First-principles data

DFT-r2SCAN predicts that CsRb2WO3F3 in R3 has a K0 of 36 GPa.
PET-MAD-S 1.6 (machine-learned potential) gives AlWSrBaO6 in #216 a K0 of 180 GPa.
DFT-PBEsol gives Al3In2Sb5 in #44 a K0 of 49 GPa.
DFT-r2SCAN predicts that CrMgSr2O6 in #87 has a K0 of 148 GPa.
MACE-MPA-0 (machine-learned potential) predicts that CuNb3O8 in C2/c has a K0 of 120 GPa.
DFT-PBEsol predicts that Al2GaInSb4 in #115 has a K0 of 51 GPa.
MACE-MPA-0 (machine-learned potential) predicts that HfGeO4 (hafnium germanate) in #141 has a K0 of 199 GPa. Experiment gives HfGeO4 (I41/a) a bulk modulus of 242 GPa (high-pressure angle-dispersive powder X-ray diffraction).
PET-OMat-S (machine-learned potential) gives Y4PNS2 in #10 a K0 of 97 GPa.
DFT-PBEsol gives BaAs2B2O7 in R32 a K0 of 92 GPa.
PET-OMAD-S (machine-learned potential) gives MgAgPdAu in Pmmm a K0 of 121 GPa.
DFT-PBEsol predicts that AuPt4Ba in #187 has a K0 of 161 GPa.
DFT-PBEsol predicts that Sc2InAlN4 in R-3m has a K0 of 213 GPa.
PET-OMat-S (machine-learned potential) predicts that InGa2PBi2 in I-4m2 has a K0 of 39 GPa.
PET-OMAD-S (machine-learned potential) gives ZnGaAlSe3Te in P1 a K0 of 38 GPa.
MACE-MPA-0 (machine-learned potential) predicts that Cd4Zn2Se3STe2 in C2 has a K0 of 43 GPa.
DFT-PBEsol predicts that AlGaZn2Ca in #119 has a K0 of 66 GPa.